First-principles data

Formula  Space group  System  Method  Volume per atom [Å3/atom]  experiment
cubic Y$_2$HgS$_4$  No. 227  -  r²SCAN  25.6  -
orthorhombic TlCu$_2$TiF$_9$  No. 35  -  r²SCAN  14.8  -
Rb2PdH4  P42/mnm  -  r²SCAN  21.1  volume = 20.60 Å³/atom (diffraction)
BaMn2SnBi  P4/nmm  -  r²SCAN  28.4  -
orthorhombic SmBiPo  No. 62  -  r2SCAN+rVV10  31.6  -
monoclinic Ca$_3$Al$_2$As$_4$  No. 15  -  r²SCAN  24.2  -
tetragonal Na$_4$HgCd$_2$Ga  No. 115  without spin polarization  r²SCAN  22.7  -
hexagonal ZrNiZn  No. 189  -  PBE  15.7  -
tetragonal BaAu$_2$O$_4$  No. 88  -  PBE  15.8  volume = 15.14 Å³/atom (diffraction)
monoclinic BaTiO$_3$ (barium titanate)  No. 5  -  r²SCAN  13.6  BaTiO3 (R3m): volume = 12.83 Å³/atom (diffraction)
Y2Pt2Sn  P4/mbm  -  r²SCAN  21.9  -
monoclinic CuSbS$_2$ (copper antimony disulfide)  No. 15  without spin polarization  r²SCAN  21.6  CuSbS2 (Pnma): volume = 20.70 Å³/atom (diffraction)
Li7Sn  Im-3m  -  r²SCAN  18.8  -
orthorhombic Pb$_2$Cl$_3$F  No. 42  -  HSE06  27.8  -
orthorhombic LiNb$_2$B$_6$H$_2$  No. 38  without spin polarization  r²SCAN  9.3  -
monoclinic KPH$_2$  No. 11  -  r²SCAN  20.2  -